Simulation summary

Q: What does hybrid DFT (HSE06) give for perovskite ThTaN3?
A: The calculated band gap is 0.88 eV.

Q: What does DFT (r2SCAN) give for CaThN2 (R-3m)?
A: The calculated band gap is 1.63 eV.

Q: What does hybrid DFT (HSE06) give for FeOsP8 (C2)?
A: The calculated band gap is 1.71 eV.

Task: estimate the DFT (r2SCAN) result for Tc3B4C (P-6m2).
Answer: calculated band gap 0.00 eV

Task: estimate the hybrid DFT (HSE06) result for SiHBr (P2_1/m).
Answer: calculated band gap 2.88 eV

Q: What does DFT (r2SCAN) give for beryllium carbonate (BeCO3) (C222_1)?
A: The calculated band gap is 5.72 eV.

Q: What does DFT (PBEsol) give for BaBe2SiP (I4mm)?
A: The calculated band gap is 0.00 eV.

Task: estimate the hybrid DFT (HSE06) result for Rb2AgVSe4 (Fddd).
Answer: calculated band gap 1.98 eV

Q: What does hybrid DFT (HSE06) give for K2TiSi4O11 (I4)?
A: The calculated band gap is 5.74 eV.

Q: What does DD-r2SCANH give for CaMgTi2O6 (R3)?
A: The calculated band gap is 5.61 eV.

Q: What does DFT (r2SCAN) give for pyrochlore neodymium zirconate (remark: 4f levels left out)?
A: The calculated band gap is 4.10 eV.

Task: estimate the hybrid DFT (HSE06) result for RaGaReN4 (I-4).
Answer: calculated band gap 3.15 eV

Q: What does r2SCAN+rVV10 give for strontium tetraborate (SrB4O7) (Pmn2_1)?
A: The calculated band gap is 8.03 eV.
In the lab, it shows an optical gap of 10.33 eV (orthorhombic Pmn21, optical absorption edge).

Task: estimate the hybrid DFT (HSE06) result for ZrNb2O6F2 (Cm).
Answer: calculated band gap 3.33 eV

Q: What does DFT (r2SCAN) give for CaMo2Al20 (Fd-3m)?
A: The calculated band gap is 0.00 eV.

Q: What does hybrid DFT (HSE06) give for NaSnN (P6_3mc)?
A: The calculated band gap is 1.77 eV.

Task: estimate the G0W0 with spin-orbit coupling result for LiBeP (P4/nmm).
Answer: calculated band gap 2.17 eV

Task: estimate the hybrid DFT (HSE06) result for potassium tetrabromopalladate(II) (K2PdBr4) (P4/mmm).
Answer: calculated band gap 2.49 eV
In the lab, K2PdBr4 (P4/mmm) shows an optical gap of 1.82 eV (single crystal, 8 K, optical absorption).

Task: estimate the r2SCAN+rVV10 result for mercury telluride (HgTe) (F-43m).
Answer: calculated band gap 0.00 eV
In the lab, HgTe (F-43m) shows a band gap of 0.0 eV (300 K).

Q: What does DFT (PBE) give for LiCo2Se4 (P-3m1)?
A: The calculated band gap is 0.00 eV.

Task: estimate the DD-r2SCANH with spin-orbit coupling result for CaLu2Se4 (I41/amd).
Answer: calculated band gap 2.90 eV

Q: What does hybrid DFT (HSE06) give for CuGaSi2As4 (I-4)?
A: The calculated band gap is 1.10 eV.

Task: estimate the hybrid DFT (HSE06) result for KHoTi2O6 (C2/m) (remark: 4f levels left out).
Answer: calculated band gap 3.73 eV

Task: estimate the DFT (r2SCAN) result for BaSr2 (P6_3/mmc).
Answer: calculated band gap 0.00 eV